With SevenNet-l3i5 (machine-learned potential), we obtain for TiZrPb2O6 (space group P4/mmm) (remark: without LO-TO splitting) a highest zone-center phonon frequency of 764 cm⁻¹.
With GGA-PBE, we obtain for B2 CuY (remark: without LO-TO splitting) a highest zone-center phonon frequency of 141 cm⁻¹.
Calculations on Sr3Si2P4 (space group C2/c) with GGA-PBEsol (remark: without LO-TO splitting) yield a highest zone-center phonon frequency of 492 cm⁻¹.
Calculations on MoSSe (space group P63mc) (+2.25% biaxial strain in the (0001) plane, other dimensions held) with PBE+D3(BJ) (remark: without LO-TO splitting) yield a highest zone-center phonon frequency of 427 cm⁻¹. In the lab, MoSSe (P3m1) shows a highest zone-centre phonon of 442 cm⁻¹ (film, 1 layer, 10 K, Raman).